## Cr<sub>2</sub>OSeBr<sub>2</sub> (space group Pmm2, orthorhombic)
PBE results
magnetic moment: 1.00 μB/atom

## ordered Si<sub>0.5</sub>Sn<sub>0.5</sub> (space group R-3m, rhombohedral)
SevenNet-l3i5 (machine-learned potential) results
volume: 27.1 Å³/atom

## TiMoN<sub>2</sub> (space group P3m1, trigonal)
PET-OMat-S (machine-learned potential) results
shear modulus (Hill average): 18.56 GPa
Young's modulus (Hill average): 54.10 GPa
elastic constant C11: 245.6 GPa
elastic constant C12: 160.9 GPa
elastic constant C13: 199.7 GPa
elastic constant C33: 416.0 GPa

## PdBr<sub>2</sub> (space group C2/c, monoclinic), +1.2% [001]/[010] shear strain
LDA results
computed smallest direct gap: 0.734 eV

## Hf<sub>3</sub>GeO<sub>8</sub> (space group P-4m2, tetragonal)
HSE06@PBE results
computed band gap: 2.55 eV

## KLaHf<sub>2</sub>O<sub>6</sub> (space group Pmm2, orthorhombic)
PET-OMat-S (machine-learned potential) results
volume: 14.1 Å³/atom

## cubic perovskite KMnF3 (space group Pm-3m), -1% biaxial strain in the (001) plane
PBEsol results
magnetic moment: 0.00 μB/atom

## Pb<sub>2</sub>TiSnO<sub>6</sub> (space group I4mm, tetragonal)
HSE06 results
computed smallest direct gap: 4.209 eV

## LaNdH<sub>6</sub> (space group R-3m, rhombohedral)
r²SCAN results
largest spin moment on one atom: 2.750 μB

## MnP-type NiSi (space group Pnma), +1% biaxial strain in the (001) plane
PBE results
computed band gap: 0.00 eV
measured: unstrained NiSi (Pnma): band gap 0 eV (a metal, no gap)

## LaTaO4 (space group C2/c), on the lattice of YTaO4
PBE results
elastic Debye temperature: 415.0 K

## Tl<sub>2</sub>Ga<sub>2</sub>SeTe<sub>3</sub> (space group Fmm2, orthorhombic), (100) biaxial strain, ε = +1%
PBEsol results
energy relative to the unstrained cell: 0.825 meV/atom
mean in-plane stress, positive in tension: 0.521 GPa

## ordered Hf<sub>0.25</sub>Zr<sub>0.75</sub>S<sub>2</sub> (space group P-42m, tetragonal)
PBEsol results
remark: doubtful: it includes the strain energy of another functional's geometry
formation energy: -1.42 eV/atom

## Zr<sub>5</sub>C<sub>2</sub>N<sub>3</sub> (space group C2/m, monoclinic), +0.75% strain applied along the [100] axis
r²SCAN results
lattice constant a: 10.46 Å
lattice constant b: 4.624 Å
lattice constant c: 7.357 Å
density: 6.917 g/cm³
mean distance to the nearest neighbour: 2.301 Å
shortest distance from Zr to its first shell of neighbours: 2.288 Å

## ordered Hf<sub>0.5</sub>Zr<sub>0.5</sub>S<sub>2</sub> (space group P-4m2, tetragonal)
PET-OMat-S (machine-learned potential) results
volume: 20.8 Å³/atom

## CO<sub>2</sub> (space group P4<sub>2</sub>/mnm, tetragonal)
PBE results
density: 2.370 g/cm³
mean distance to the nearest neighbour: 1.469 Å
lattice constant a: 5.359 Å
lattice constant c: 2.148 Å
mean distance from the C site to its 6 nearest neighbours: 1.695 Å
measured: CO2 (solid, Pa-3): density 1.607 g/cm³ (163 K)